DFT results

Within r²SCAN, SrLa2SnO6 (R-3) (-4.5% [11-20] uniaxial strain, lateral dimensions fixed) is found to have a lowest zone-centre optic mode frequency (negative when imaginary) of 91.78 cm⁻¹, an orientationally averaged electronic relative permittivity εr,∞ of 4.063 and a long-wavelength refractive index n∞ averaged over polarisation directions of 2.016.

Within GGA-PBEsol, CaMn2O5 (Pmmn) is found to have a lowest zone-centre optic mode frequency (negative when imaginary) of 83.05 cm⁻¹.

Within GGA-PBEsol, HgTe (F-43m) (-1.5% uniaxial strain along [110]) is found to have a lowest zone-centre optic mode frequency (negative when imaginary) of 109.8 cm⁻¹.

Mg2Cd2Se2TeS (P1) was studied in GGA-PBEsol, where its lowest zone-centre optic mode frequency (negative when imaginary) equals 49.03 cm⁻¹.

Within r²SCAN, InAlO3 (R3m) (under uniaxial strain of +1.5% in the [11-20] direction) is found to have a lowest zone-centre optic mode frequency (negative when imaginary) of 187.4 cm⁻¹, a Tr(κL)/3 at room temperature of 27.69 W/mK, a lattice contribution to the thermal conductivity normal to the c axis at room temperature of 29.37 W/mK, a c-axis lattice thermal conductivity at room temperature of 24.32 W/mK and a lattice thermal conductivity (κxx + κyy + κzz)/3 at room temperature with one isotope per element of 27.74 W/mK.

Within r²SCAN, famatinite Cu3SbS4 (I-42m) (under uniaxial strain of -1% in the [100] direction) is found to have a lowest zone-centre optic mode frequency (negative when imaginary) of 72.84 cm⁻¹.

Within rVV10, TeP2O6F2 (P-3) (+0.5% biaxial strain in the (0001) plane) is found to have a lowest zone-centre optic mode frequency (negative when imaginary) of 58.74 cm⁻¹.

Within GGA-PBEsol, AgLiZnTe2 (P3m1) is found to have a lowest zone-centre optic mode frequency (negative when imaginary) of 32.87 cm⁻¹.

Ti2CuGe (P4/mmm) ((001) plane strained biaxially by +0.5%) was studied in optB88-vdW, where its lowest zone-centre optic mode frequency (negative when imaginary) equals 103.0 cm⁻¹.

Within PET-OMat-S (machine-learned potential), BaSrZn2Sn2 (P-3m1) is found to have a lowest zone-centre optic mode frequency (negative when imaginary) of 50.12 cm⁻¹.

Within PET-OMat-S (machine-learned potential), Lu2O2Te (P-3m1) ((10-10) plane strained biaxially by -0.5%) is found to have a lowest zone-centre optic mode frequency (negative when imaginary) of 97.76 cm⁻¹.

Fe3Si (Fm-3m) (under uniaxial strain of -1.2% in the [110] direction) was studied in HSE, where its lowest zone-centre optic mode frequency (negative when imaginary) equals 169.8 cm⁻¹.

Within GGA-PBEsol, CrSbF6 (R-3) (fixed MoSbF6 cell) is found to have a lowest zone-centre optic mode frequency (negative when imaginary) of 51.63 cm⁻¹.

Within GGA-PBEsol, WIr2Cu (I4/mmm) is found to have a lowest zone-centre optic mode frequency (negative when imaginary) of 133.5 cm⁻¹, a phonon-induced electrical resistivity parallel to the basal plane at room temperature of 12.76 micro-ohm cm, a c-axis resistivity due to electron-phonon scattering at room temperature of 7.291 micro-ohm cm, an electron-phonon coupling constant λ of 0.278 and an electron MFP at room temperature of 10.29 nm.

MgZn2S2Te (Imm2) (under uniaxial strain of -2.4% in the [100] direction) was studied in GGA-PBEsol, where its lowest zone-centre optic mode frequency (negative when imaginary) equals 51.73 cm⁻¹, its Tr(κL)/3 at room temperature equals 8.100 W/mK and its lattice thermal conductivity (κxx + κyy + κzz)/3 at room temperature with one isotope per element equals 8.408 W/mK.

GaAl3AsSb3 (R3m) was studied in GGA-PBEsol, where its lowest zone-centre optic mode frequency (negative when imaginary) equals 39.16 cm⁻¹.

CdZnGeSe4 (I-4) (under uniaxial strain of -2.4% in the [100] direction) was studied in GGA-PBEsol, where its lowest zone-centre optic mode frequency (negative when imaginary) equals 61.10 cm⁻¹.

Ag2Ga2S3Te (C2) ((010) plane strained biaxially by -0.75%) was studied in HSE, where its lowest zone-centre optic mode frequency (negative when imaginary) equals 33.45 cm⁻¹.

Within vdW-DF3-opt2, B2 RuAl ((110) plane strained biaxially by -0.75%) is found to have a lowest zone-centre optic mode frequency (negative when imaginary) of 311.1 cm⁻¹.

Within r²SCAN+D3(BJ), AlTe (R3m) (at 4 GPa) is found to have a lowest zone-centre optic mode frequency (negative when imaginary) of 53.92 cm⁻¹, a Tr(κL)/3 at room temperature of 12.92 W/mK, a lattice contribution to the thermal conductivity normal to the c axis at room temperature of 16.73 W/mK and a lattice thermal conductivity (κxx + κyy + κzz)/3 at room temperature with one isotope per element of 14.12 W/mK.

Within r²SCAN, Zr2WSi6 (C222) is found to have a lowest zone-centre optic mode frequency (negative when imaginary) of 110.4 cm⁻¹.

Within MACE-MPA-0 (machine-learned potential), YRh2Sn (I4/mmm) (remark: doubtful: it relaxed to a cell whose proportions differ from the given one's by over 8%) is found to have a lowest zone-centre optic mode frequency (negative when imaginary) of 119.7 cm⁻¹.

Ba2CuO3 (Immm) (+1.5% biaxial strain in the (001) plane) was studied in GGA-PBEsol, where its lowest zone-centre optic mode frequency (negative when imaginary) equals 86.19 cm⁻¹.

CsRbS (R-3m) was studied in PET-OMAD-S (machine-learned potential), where its lowest zone-centre optic mode frequency (negative when imaginary) equals 40.09 cm⁻¹.

Li2O (Fm-3m) (under uniaxial strain of +3% in the [001] direction) was studied in GGA-PBEsol, where its lowest zone-centre optic mode frequency (negative when imaginary) equals 421.4 cm⁻¹, its orientationally averaged electronic relative permittivity εr,∞ equals 2.954, its long-wavelength refractive index n∞ averaged over polarisation directions equals 1.719 and its birefringence (ne − no) equals -0.004. When unstrained Li2O (Fm-3m) is measured, the electronic permittivity is 2.68 (infrared reflectivity) and the refractive index is 1.64 (at 590 nm).

Within GGA-PBEsol, GeSi2 (P-3m1) ((0001) plane strained biaxially by -3%) is found to have a lowest zone-centre optic mode frequency (negative when imaginary) of 70.87 cm⁻¹, a Tr(κL)/3 at room temperature of 61.10 W/mK, a lattice contribution to the thermal conductivity normal to the c axis at room temperature of 66.66 W/mK, a c-axis lattice thermal conductivity at room temperature of 49.99 W/mK and a lattice thermal conductivity (κxx + κyy + κzz)/3 at room temperature with one isotope per element of 69.69 W/mK.

Within LDA, GePTe3 (R-3) ((0001) plane strained biaxially by -1.5%) is found to have a lowest zone-centre optic mode frequency (negative when imaginary) of 59.39 cm⁻¹.

Within PET-OMAD-S (machine-learned potential), ordered Mg0.75Hg0.25Se (R-3m) is found to have a lowest zone-centre optic mode frequency (negative when imaginary) of -25.48 cm⁻¹.

IBrCl2 (P-1) was studied in r²SCAN+D3(BJ), where its lowest zone-centre optic mode frequency (negative when imaginary) equals 45.24 cm⁻¹.

NiPt5Cu4Ga2 (C2/m) (at 12 GPa) was studied in r²SCAN, where its lowest zone-centre optic mode frequency (negative when imaginary) equals 29.20 cm⁻¹.

Within PET-MAD-S 1.6 (machine-learned potential), GeSn6C (P3m1) (biaxially strained by +2.4% in the (0001) plane, cell otherwise fixed) is found to have a lowest zone-centre optic mode frequency (negative when imaginary) of 28.52 cm⁻¹.

Within GGA-PBEsol, MnCo2Ge (Fm-3m) (+1.6% [111] uniaxial strain, lateral dimensions fixed) is found to have a lowest zone-centre optic mode frequency (negative when imaginary) of 207.1 cm⁻¹.